| Crystal | Symmetry | System | Functional | Remark | Result | measured |
|---|---|---|---|---|---|---|
| orthorhombic ordered Mg₀.₁₂₅Cd₀.₈₇₅Se₀.₁₂₅Te₀.₈₇₅ | No. 25 | - | SevenNet-0 (machine-learned potential) | - | formation energy per atom -0.56 eV per atom | - |
| trigonal molybdenum chloride MoCl₆ | No. 162 | - | evGW@r2SCAN | - | calculated band gap 2.83 eV | - |
| rhombohedral ordered Cd₀.₃₇₅Zn₀.₆₂₅Se₀.₅Te₀.₅ | No. 160 | - | PET-OMAD-S (machine-learned potential) | - | elastic constant C44 17.14 GPa; VRH Poisson's ratio 0.328; polycrystalline P-wave velocity 3.640 km s⁻¹; S-wave velocity of the polycrystalline material 1.840 km s⁻¹; elastic Debye temperature θ_D 203.9 K | - |
| triclinic CsB₃S₅ | No. 1 | under uniaxial strain of -1.5% in the [100] direction | MACE-MPA-0 (machine-learned potential) | - | strain energy per atom 0.879 meV per atom; applied uniaxial stress (σ > 0 for tension) -0.753 GPa | - |
| Hf2NbS3Te3 | P3m1 | -3% biaxial strain in the (0001) plane | HSE06+D3(BJ) | - | calculated band gap 0.00 eV | - |
| CH2ClI | Pna21 | +1% biaxial strain in the (001) plane | rVV10 | - | calculated band gap 3.15 eV | - |
| W3Mo3Pt2 | P-4m2 | -2.4% biaxial strain in the (001) plane | r2SCAN | - | out-of-plane strain normal to (001) 3.467 % | - |
| monoclinic Cd₄PbS₃Te₂ | No. 8 | - | r2SCAN | - | formation energy per atom -0.58 eV per atom | - |
| tetragonal sodium fluoride NaF₅ | No. 141 | - | PBEsol | - | photon energy at which the absorption coefficient reaches 10 μm⁻¹ 1.166 eV; reflectivity at 589 nm 65.56 %; refractive index n (λ = 589 nm) 1.221; extinction coefficient at 589 nm 3.042; refractive index n (λ = 193 nm) 0.918; extinction coefficient at 193 nm 0.005 | - |
| cubic HfIrSn intermetallic | No. 216 | - | LDA | - | density of electronic states g(E) within roughly 0.2 eV on either side of the Fermi level 1.359 states/eV per atom; average v_F 2.550 10⁵ m/s | - |
| cubic cobaltous fluoride | No. 205 | ↑↑ spin arrangement | HSE06 | - | magnetization M 1.00 μB/atom | - |
| rhombohedral cesium rhenium chloride CsReCl₆ | No. 166 | at a pressure of 3 GPa | r2SCAN | doubtful: the average over energy may be far from the value at the Fermi level itself, and can even change the other way | density of electronic states g(E) within roughly 0.2 eV on either side of the Fermi level 0.468 states/eV per atom | - |
| Rb2AgRhCl6 | Fm-3m | - | HSE06 | - | calculated E_g^dir 2.345 eV; reciprocal of the direction-averaged inverse hole effective mass 2.750 mₑ | - |
| CdZn4S2Se3 | I-4m2 | - | HSE06 | - | formation energy per atom -0.85 eV per atom | - |
| orthorhombic FeGaIn intermetallic | No. 47 | ferromagnetic (100) planes stacked antiferromagnetically | r2SCAN | doubtful: it includes the strain energy of another functional's geometry | E − E_FM (reference started ferromagnetic) 143.5 meV per Fe atom | - |
| rhombohedral gallium bismuth nitride GaBiN | No. 166 | - | LDA | - | density of electronic states g(E) within roughly 0.2 eV on either side of the Fermi level 0.213 states/eV per atom | - |
| orthorhombic SnSc₂Se₂Te₂ | No. 44 | - | PBEsol | doubtful | reciprocal of the direction-averaged inverse hole effective mass 0.509 mₑ | - |
| LaGe | Cmcm | - | r2SCAN | - | mean atomic volume 26.9 A^3/atom | volume 26.46 Å³/atom (diffraction) |
| In7NAs6 | R3m | -1.6% biaxial strain in the (0001) plane | r2SCAN | - | lattice constant a 4.151 Å; length of lattice vector c 73.09 Å; ρ_calc 5.788 g/cc; mean distance to the closest neighbouring atom 2.520 Å; d_min(N–first shell) 2.169 Å; largest N–ligand distance in the first coordination shell 2.169 Å | - |
| RuSbP | Pmn21 | - | SevenNet-l3i5 (machine-learned potential) | - | mean atomic volume 18.0 A^3/atom | - |
| tetragonal cesium potassium rhodium oxide CsK₂RhO₂ | No. 139 | biaxial ε_∥ = +3%, (001) plane | HSE06 | - | calculated band gap 2.69 eV | - |
| monoclinic potassium nickel palladium sulfide K₄NiPdS₄ | No. 12 | biaxial ε_∥ = -1.2%, (001) plane | HSE06 | - | calculated E_g^dir 2.840 eV; strain energy per atom 1.473 meV per atom; average of the two in-plane principal stresses (tension taken as positive) -0.756 GPa | - |
| rhombohedral Zr₆CBi | No. 148 | - | SevenNet-0 (machine-learned potential) | - | mean atomic volume 21.9 A^3/atom | - |
| rhombohedral PbSi₈C | No. 160 | - | GFN1-xTB (tight binding) | - | density of electronic states g(E) within roughly 0.2 eV on either side of the Fermi level 0.273 states/eV per atom | - |
| trigonal vanadium tin platinum telluride VSn₂PtTe₈ | No. 164 | - | r2SCAN+rVV10 | - | magnetization M 0.13 μB/atom | - |
| trigonal barium hafnium niobium oxide BaHfNb₂O₈ | No. 164 | - | CHGNet 0.3.0 (machine-learned potential) | - | bulk modulus B_0 43 GPa | - |
| rhombohedral B₅PAs₃Sb | No. 160 | biaxial ε_∥ = -0.5%, (0001) plane | PBEsol | - | conduction-band effective mass 0.31 mₑ | - |
| Lu3ScHfN4 | Cm | +4.5% shear strain between [010] and [100] | r2SCAN | - | density of electronic states g(E) within roughly 0.2 eV on either side of the Fermi level 0.314 states/eV per atom; strain energy per atom 9.529 meV per atom; shear stress component 4.759 GPa | - |
| CsBiF4 | C2 | - | PBEsol | - | mean atomic volume 20.2 A^3/atom | - |
| orthorhombic TiSn₂ intermetallic | No. 70 | at the lattice parameters of MoSn₂ | PET-OMat-S (machine-learned potential) | - | VRH shear modulus G 46.32 GPa; aggregate Young's modulus Y (VRH) 118.2 GPa; VRH Poisson's ratio 0.276; polycrystalline P-wave velocity 4.478 km s⁻¹; S-wave velocity of the polycrystalline material 2.491 km s⁻¹; elastic Debye temperature θ_D 298.6 K | - |
| tetragonal Mn₅Pb₂Al intermetallic | No. 139 | - | HSE06 | doubtful: it relaxed to a cell whose proportions differ from the given one's by over 8% | elastic constant C13 41.31 GPa; elastic constant C33 32.90 GPa; elastic constant C44 27.58 GPa; maximum spin magnetic moment on a single atom 4.381 μ_B; VRH Poisson's ratio 0.328; polycrystalline P-wave velocity 2.846 km s⁻¹ | - |
| cubic calcium cobalt vanadium oxide CaCo₃V₄O₁₂ | No. 204 | - | PET-OMat-S (machine-learned potential) | - | mean atomic volume 10.3 A^3/atom | - |